Simulation summary

When Ir9Mo (space group P-6m2, #187) is calculated with GFN1-xTB (tight binding) (remark: without LO-TO splitting), the highest phonon wavenumber at q = 0 (without LO–TO splitting) is 195 1/cm.

When GaBN2 (space group P-4m2) is calculated with PET-OMAD-S (machine-learned potential) (remark: without LO-TO splitting), the highest phonon wavenumber at q = 0 (without LO–TO splitting) is 920 1/cm.

We ran DFT-r2SCAN on β-Sn3N4 (space group P63/m) (remark: without LO-TO splitting) and found that its highest phonon wavenumber at q = 0 (without LO–TO splitting) is 777 1/cm.

When magnesium germanium nitride (space group R3m, #160) is calculated with DFT-PBEsol (remark: without LO-TO splitting), the highest phonon wavenumber at q = 0 (without LO–TO splitting) is 820 1/cm.

When antifluorite dilithium sulfide is calculated with DFT-PBE (remark: without LO-TO splitting), the highest phonon wavenumber at q = 0 (without LO–TO splitting) is 373 1/cm. In experiments on Li2S (Fm-3m), the highest zone-centre phonon is 373 cm⁻¹ (powder, Raman spectroscopy).

We ran DFT-PBEsol on AgCl6InRb2 double perovskite (space group Fm-3m, #225) (keeping the Cs2AgInCl6 lattice) (remark: without LO-TO splitting) and found that its highest phonon wavenumber at q = 0 (without LO–TO splitting) is 277 1/cm.

We ran MACE-MPA-0 (machine-learned potential) on titanium monoaluminide (space group P-6m2, #187) (biaxial ε_∥ = -2%, (0001) plane) (remark: without LO-TO splitting) and found that its highest phonon wavenumber at q = 0 (without LO–TO splitting) is 226 1/cm.

When CNbW (space group P4/nmm, #129) is calculated with MACE-MPA-0 (machine-learned potential) (remark: without LO-TO splitting), the highest phonon wavenumber at q = 0 (without LO–TO splitting) is 646 1/cm.

When C5GeSi4Sn2 (space group Cm, #8) is calculated with PET-OMAD-S (machine-learned potential) (remark: without LO-TO splitting), the highest phonon wavenumber at q = 0 (without LO–TO splitting) is 789 1/cm.

When ordered KBa1.5Sr1.5 (space group R3m, #160) is calculated with SevenNet-0 (machine-learned potential) (remark: without LO-TO splitting), the highest phonon wavenumber at q = 0 (without LO–TO splitting) is 98 1/cm.

We ran DFT-PBEsol on BaClF (space group P4/nmm, #129) (under biaxial strain of -1.5% in the (100) plane, other dimensions fixed) (remark: without LO-TO splitting) and found that its highest phonon wavenumber at q = 0 (without LO–TO splitting) is 293 1/cm.

We ran PET-OMAD-S (machine-learned potential) on TaNbMo4P6 (space group Cm) (remark: without LO-TO splitting) and found that its highest phonon wavenumber at q = 0 (without LO–TO splitting) is 409 1/cm.

We ran SevenNet-l3i5 (machine-learned potential) on AlNb2Mo3Co7 (space group R3m) (remark: without LO-TO splitting) and found that its highest phonon wavenumber at q = 0 (without LO–TO splitting) is 374 1/cm.

We ran DFT-PBE on ordered Sc1.5Ga0.5YN3 (space group R3, #146) (remark: without LO-TO splitting) and found that its highest phonon wavenumber at q = 0 (without LO–TO splitting) is 623 1/cm.

We ran DFT-r2SCAN on Al2Th3 (space group P4/mbm, #127) (biaxial ε_∥ = +1.5%, (001) plane) (remark: without LO-TO splitting) and found that its highest phonon wavenumber at q = 0 (without LO–TO splitting) is 300 1/cm.

When C2SiTi (space group P6_3mc, #186) is calculated with DFT-PBEsol (remark: without LO-TO splitting), the highest phonon wavenumber at q = 0 (without LO–TO splitting) is 790 1/cm.